Computed values

Task: estimate the r2SCAN0 result for braunite Mn7SiO12.
Answer: cell length a 9.387 angstrom and unit cell dimension c 18.594 angstrom
Experimentally, it has a = 9.432, c = 18.703 Å (cell quoted from de Villiers).

Task: estimate the r2SCAN+U result for B1 SmTe (4f electrons in the valence).
Answer: cell length a 6.650 angstrom
As measured, it has a = 6.594 Å (cubic).

Q: What does PBE+D3 give for SnGeS3 (P21/c)?
A: The cell length a is 7.184 angstrom, the b-axis lattice constant is 10.019 angstrom, the unit cell dimension c is 6.871 angstrom and the β is 105.17 deg.
Measurements on it find b = 10.22, c = 6.873 Å (on the paper's own axes).

Q: What does DFT (PBEsol) give for α-P4S3 (Pnma)?
A: The cell length a is 10.277 angstrom, the b-axis lattice constant is 9.416 angstrom and the unit cell dimension c is 14.223 angstrom.
In experiments on it, a = 10.456, b = 9.548, c = 13.625 Å (diffraction, on the paper's own axes).

Task: estimate the DFT (PBE) result for sillenite Bi12SiO20.
Answer: cell length a 10.282 angstrom
As measured, it has a = 10.104 Å (cubic, 296 K).

Q: What does BEEF-vdW give for M'-YTaO4 (P2/c)?
A: The cell length a is 5.152 angstrom, the b-axis lattice constant is 5.562 angstrom, the unit cell dimension c is 5.347 angstrom and the β is 96.18 deg.
In the lab, it shows a = 5.11, c = 5.292 Å (XRD, on the paper's own axes).

Task: estimate the vdW-DF2 result for Cr23C6 (Fm-3m).
Answer: cell length a 10.730 angstrom
Measurements on it find a = 10.638 Å (cubic).

Task: estimate the BLYP result for LiEuPSe4 (Ama2) (remark: it relaxed far from the starting structure).
Answer: cell length a 9.208 angstrom, b-axis lattice constant 10.438 angstrom and unit cell dimension c 9.187 angstrom
Experiment gives it a = 10.559, b = 10.415, c = 6.492 Å (crystal structure refinement, on the paper's own axes).

Q: What does optB86b-vdW give for B1 CdO?
A: The cell length a is 4.719 angstrom.
Measurements on CdO (Fm-3m) find a = 4.69 Å (sodium chloride structure, 298 K).

Task: estimate the revTPSS result for FeB-type YPt.
Answer: cell length a 6.959 angstrom, b-axis lattice constant 4.505 angstrom and unit cell dimension c 5.535 angstrom

Q: What does PBE+D3 give for klockmannite CuSe?
A: The cell length a is 3.971 angstrom and the unit cell dimension c is 17.213 angstrom.
In the lab, it shows a = 3.939, c = 17.25 Å (klockmannite (covellite type)).

Task: estimate the rVV10 result for Heusler LiPd2Ge (Fm-3m).
Answer: cell length a 6.132 angstrom
In the lab, LiPd2Ge (Fm-3m) shows a = 6.008 Å (Heusler L21, 300 K, powder XRD).

Task: estimate the RPBE result for Zr5Sn3 (P63/mcm).
Answer: cell length a 8.596 angstrom and unit cell dimension c 5.847 angstrom
Experimentally, it has a = 8.46, c = 5.78 Å (D8_8 type, single crystal, X-ray diffraction).

Task: estimate the revPBE+D3 result for AlB2-type ScB2 (P6/mmm).
Answer: cell length a 3.102 angstrom and unit cell dimension c 3.469 angstrom
In the lab, it shows a = 3.15, c = 3.52 Å (diffraction).

Task: estimate the AM05 result for Ba3Ho2P4S16 (Pbcn).
Answer: cell length a 19.122 angstrom, b-axis lattice constant 10.291 angstrom and unit cell dimension c 12.588 angstrom
When Ba3Ho2P4S16 (Pbcn) is measured, a = 19.088, b = 10.248, c = 12.565 Å (293 K, diffraction, on the paper's own axes).

Task: estimate the BEEF-vdW result for Cs2Ag2TiS4 (P42/mcm).
Answer: cell length a 6.180 angstrom and unit cell dimension c 14.075 angstrom
In experiments on it, a = 6.024, c = 13.566 Å (153 K, X-ray diffraction).